First-principles data

| Crystal | lab value | Functional | r2SCAN volume at room temperature including vibrational effects [A^3/atom] |
|---|---|---|---|
| hexagonal MoSi2 | MoSi2 (I4/mmm): volume 13.42 Å³/atom (diffraction) | r2SCAN, at 300 K with vibrations | 13.42 |